HfTi2S6 [R-3] / rVV10 / volume: 20.6 Å³/atom
Pt2Cu2InSn [I4mm, no. 107] / DFT (PBEsol) / density of states within about 0.2 eV of the Fermi level: 0.348 states/eV per atom / shear modulus (Hill average): 45.02 GPa / Young's modulus (Hill average): 122.8 GPa / elastic constant C11: 185.4 GPa / elastic constant C12: 131.1 GPa / elastic constant C13: 135.2 GPa
Ag5Cu3 [P4/mmm, no. 123], uniaxial [110] strain of -0.75% / DFT (PBEsol) / lowest optical phonon at the zone centre (negative if imaginary): 51.31 cm⁻¹
MgCdZn2S4 [P-42m, no. 111] / PET-MAD-S 1.6+D3(BJ) (machine-learned potential) / elastic constant C44: 34.22 GPa / Poisson's ratio (Hill average): 0.343 / longitudinal speed of sound in a polycrystal: 5.139 km/s / transverse speed of sound in a polycrystal: 2.513 km/s / elastic Debye temperature: 303.0 K
Eu2Ag2Al [Immm] / SevenNet-0 (machine-learned potential) / lowest optical phonon at the zone centre (negative if imaginary): 59.06 cm⁻¹
TiPdSi [P-62m, no. 189] / DFT (PBEsol) / lowest optical phonon at the zone centre (negative if imaginary): 106.1 cm⁻¹
AgGaCl3Br [P1, no. 1] / r2SCAN meta-GGA (remark: without LO-TO splitting) / highest zone-center phonon: 360 cm-1
Sc2AlGaN4 [C2/m, no. 12], (001)-plane biaxial strain: +2.4%, cell clamped out of plane / r2SCAN meta-GGA (remark: without LO-TO splitting) / highest zone-center phonon: 644 cm-1
MgPbSnS3 [P3m1, no. 156] / r2SCAN meta-GGA / hole mass (harmonic mean over directions): 0.236 m_e
CsZnTlF4 [I4mm, no. 107] / HISS+SOC / calculated smallest direct gap: 5.800 eV
CaMgGe [F-43m, no. 216] / r2SCAN meta-GGA / lowest optical phonon at the zone centre (negative if imaginary): 209.2 cm⁻¹ / mean lattice thermal conductivity at 300 K: 4.849 W/(m K) / mean lattice thermal conductivity at 300 K with a single isotope of each element: 4.984 W/(m K)
InRh2NiC [P4/mmm, no. 123] / DFT (PBEsol) / bulk modulus: 232 GPa
Hf3Pt2Au [P4/mmm] / PET-OMat-S (machine-learned potential) / bulk modulus: 164 GPa
Sc3GaO [Pm-3m] / DFT (PBEsol) (remark: without LO-TO splitting) / highest zone-center phonon: 532 cm-1
Sr2Mg2SiGe [Pmc21, no. 26] / r2SCAN meta-GGA (remark: doubtful: the gap is so narrow that the bands may be inverted) / hole mass (harmonic mean over directions): 0.251 m_e
BeHg3S4 [I-42m, no. 121], +0.5% (001) biaxial strain / HISS / volume: 22.0 Å³/atom
VRh [Pm-3m, no. 221], same cell size and shape as VCo / PET-OMat-S (machine-learned potential) (remark: without LO-TO splitting) / highest zone-center phonon: 190 cm-1
Sc3RuLi2 [P4/mmm, no. 123] / HSE06 hybrid DFT (remark: doubtful) / magnetic moment: 0.12 μB/atom
MgHg3RhNi [C2/m, no. 12], 8 GPa / r2SCAN meta-GGA / calculated band gap: 0.00 eV
Cd6SSe5 [C2/m, no. 12] / r2SCAN meta-GGA / volume: 22.5 Å³/atom
Ta [Im-3m] / PET-OMAD-S (machine-learned potential) / volume: 17.7 Å³/atom [expt.: volume = 18.01 Å³/atom (diffraction)]
KLiPtF6 [P312, no. 149] / SevenNet-0 (machine-learned potential) / shear modulus (Hill average): 12.12 GPa / Young's modulus (Hill average): 31.74 GPa / elastic constant C11: 47.68 GPa / elastic constant C12: 24.52 GPa / elastic constant C13: 17.99 GPa / elastic constant C33: 37.52 GPa
Ag2TeI6 [P-31m, no. 162] / r2SCAN+D3(BJ) (remark: without LO-TO splitting) / highest zone-center phonon: 151 cm-1
PdNi2Sn4 [R-3m, no. 166] / HSE06 hybrid DFT / volume: 18.9 Å³/atom
GeTiO4 [P2/c, no. 13] / DFT (PBEsol) / volume: 9.7 Å³/atom
AlNiPt2 [P4/mmm, no. 123] / HSE06 hybrid DFT (remark: doubtful) / volume: 13.7 Å³/atom
TaZrC2 [R3m, no. 160] / HSE06 hybrid DFT / formation energy: -0.63 eV/atom
RbNaLi2Se2 [P4mm, no. 99] / r2SCAN meta-GGA / formation energy: -1.35 eV/atom
Zn2Si2PAs3 [C2, no. 5], +3% (001) biaxial strain / DD-RSH-CAM / calculated smallest direct gap: 1.794 eV
Ag2ZnPbS4 [I-4, no. 82] / HSE06 hybrid DFT / calculated band gap: 0.80 eV
rock-salt tin(II) selenide, uniaxial [110] strain of -1.2% / HSE06 hybrid DFT / volume: 26.9 Å³/atom [expt.: unstrained SnSe (Fm-3m): volume = 27.27 Å³/atom (diffraction)]
CsKZrF6 [P312, no. 149], -3% (10-10) biaxial strain / PET-MAD-S 1.6 (machine-learned potential) / energy relative to the unstrained cell: 2.142 meV/atom / mean in-plane stress, positive in tension: -0.546 GPa